CuO [No. 131], +1.5% shear strain between [110] and [001] | PBE (remark: without LO-TO splitting) | top zone-centre optical mode 516 cm^-1 [experiment: unstrained CuO (monoclinic (tenorite), C2/c): highest zone-centre phonon = 625 cm⁻¹ (powder, 300 K, Raman spectroscopy)]